With r2SCAN+rVV10, we obtain for HfS2Sr (space group P63/mmc) a D_calc of 6.67 g/cm³, an E_hull (compound itself excluded from the hull) of 233 meV per atom, an atomisation energy per atom of 5.58 eV/atom and a density of states at the Fermi energy of 0.02 per eV per atom.

Calculations on ClTi2 (space group P-3m1) with rev-vdW-DF2 yield a D_calc of 4.03 g/cm³ and a density of states at the Fermi energy of 1.083 per eV per atom.

Calculations on AlH6La (space group R-3m) with r²SCAN yield an atomic volume of 9.5 Å3/atom.

With r²SCAN, we obtain for CoNi2ZnAl2 (space group P4/mmm) a G of 70 GPa and a modulus of elasticity of 185 GPa.

Calculations on Pb2Rb2S3 (space group I213) with GGA-PBE yield a net spin moment of 0.00 μB per atom.

Calculations on Cu4Ti2Zn (space group R-3m) with r²SCAN yield a highest magnetic moment on any atom of 0.56 μB, a magnetization of 0.00 T, an abs(P(E_F)) of 0.0 % and a FM stabilisation energy against the most favourable competing order of -14 meV per magnetic atom.

Calculations on LaO6RbV2 (space group P4/mmm) with r2SCAN+U yield an enthalpy of formation of -2.78 eV/atom.

With GGA-PBE, we obtain for As4BrKO6 (space group P6/mmm) a net spin moment of 0.00 μB per atom.

Calculations on V8O7F2 (space group R-3m) with r2SCAN+rVV10 yield a D_calc of 5.41 g/cm³ and an atomisation energy per atom of 5.99 eV/atom.

With r²SCAN, we obtain for Ga2Pd3Y (space group P6/mmm) an enthalpy of formation of -0.80 eV/atom.

Calculations on CaSSeSr (space group P4mm) with vdW-DF-cx yield an enthalpy of formation of -2.17 eV/atom.

Calculations on NaMgN (space group P213) with r²SCAN yield an atomic volume of 14.3 Å3/atom.

With r²SCAN, we obtain for Ca2O4V (space group Cmce) (spin-unpolarized) an atomic volume of 11.8 Å3/atom.

Calculations on GeInTeZr (space group P4/nmm) with r²SCAN yield an atomic volume of 23.6 Å3/atom.

Experimentally, CeRuSi (P4/nmm) has a volume of 20.24 Å³/atom (diffraction). With GGA-PBE, we obtain for CeRuSi (space group P4/nmm) an atomic volume of 20.0 Å3/atom.

Calculations on S4SiTl4 (space group Cc) with HSEsol yield an atomic volume of 27.3 Å3/atom.

With r²SCAN, we obtain for CeF6Rb3 (space group Fm-3m) a D_calc of 3.59 g/cm³, an E_hull (compound itself excluded from the hull) of 97 meV per atom and an atomisation energy per atom of 4.57 eV/atom.

With r²SCAN, we obtain for FeHg2Pd3Se6 (space group P-3m1) an atomic volume of 21.1 Å3/atom.

With r²SCAN, we obtain for SrOs2B2 (space group I4/mmm) a D_calc of 9.52 g/cm³, an atomisation energy per atom of 6.39 eV/atom and a density of states at the Fermi energy of 0.638 per eV per atom.

Calculations on KGaS2 (space group I-42d) with r2SCAN+rVV10 yield a net spin moment of 0.00 μB per atom.

Calculations on BrRhS (space group Pmmn) with optB86b-vdW yield a calculated band gap of 0.00 eV.

Calculations on Co2Te4Th3 (space group I-42d) with GGA-PBE yield a D_calc of 10.06 g/cm³, an E_hull (compound itself excluded from the hull) of 38 meV per atom, an atomisation energy per atom of 5.17 eV/atom and a density of states at the Fermi energy of 0.89 per eV per atom.

Calculations on BrCl2Cu3 (space group Imm2) (spin-unpolarized) with r2SCAN+rVV10 yield a G of 9 GPa and a modulus of elasticity of 26 GPa.

Calculations on Fe4MoO8 (space group P63mc) with r2SCAN+U yield a D_calc of 5.14 g/cm³ and an E_hull (compound itself excluded from the hull) of 60 meV per atom.

Calculations on ILu3O4 (space group Cmcm) with r²SCAN yield an enthalpy of formation of -3.47 eV/atom.

With HSEsol, we obtain for Ba2BiCl2Cs (space group P-3m1) an atomic volume of 40.3 Å3/atom.

With r²SCAN, we obtain for F6InP (space group R-3m) an enthalpy of formation of -2.63 eV/atom.

Calculations on Ag2Cs2MgP2 (space group C2/m) with HSE yield an enthalpy of formation of -0.37 eV/atom.

Calculations on LiErSn (space group P63mc) with GGA-PBE (remark: 4f moments left out) yield a net spin moment of 0.00 μB per atom.

In the lab, LuTaO4 (phase not stated) shows a density of 9.75 g/cm³. Calculations on M'-type lutetium tantalate with r²SCAN yield a D_calc of 9.74 g/cm³ and an E_hull (compound itself excluded from the hull) of -63 meV per atom.

Calculations on ScZrC2 (space group R-3m) with r²SCAN yield a D_calc of 5.13 g/cm³, an E_hull (compound itself excluded from the hull) of 138 meV per atom, an atomisation energy per atom of 6.90 eV/atom and a density of states at the Fermi energy of 0.48 per eV per atom.

With r²SCAN, we obtain for NaCaBiF6 (space group P3) a Bi s character of the valence band edge of 24 %.